Calculated properties

DFT-PBE predicts that an ordered KCl0.6Br0.4(100) slab in C2/m (19.9 Å slab) has an ionization potential of 6.3 eV.
DFT-PBEsol gives the (010) surface of In2AlAsSb2 in Imm2 (6.6 Å film) an ionization potential of 4.8 eV.
DFT-PBE predicts that a cubic mercury telluride(110) slab in F-43m (9.2 Å slab) has an ionization potential of 4.5 eV. As measured, HgTe (F-43m) has an ionisation energy of 5.5 eV (photoelectric threshold).
HSE06@PBE predicts that a sheet of Sb4S3Se3 in P2/m (2 layers) has an ionization potential of 5.4 eV.
PBE0@PBE predicts that the (010) surface of Hf3SiO8 in Cmmm (9.9 Å film) has an ionization potential of 8.7 eV.
DFT-PBEsol predicts that a (100)-oriented slab of ordered In0.5Ga0.5As (thickness ≈ 12 Å, indexed as {11-20} in the underlying hexagonal cell) has an ionization potential of 5.0 eV.
MS2 predicts that a sheet of Ga8Se5Te2S has an ionization potential of 5.9 eV.
PBE+D3(BJ) predicts that a chalcopyrite copper indium diselenide(110) slab in I-42d (8.3 Å slab) has an ionization potential of 5.0 eV. As measured, CuInSe2 (I-42d) has an ionisation energy of 5.65 eV (single crystal, (011) face, photoelectron spectroscopy).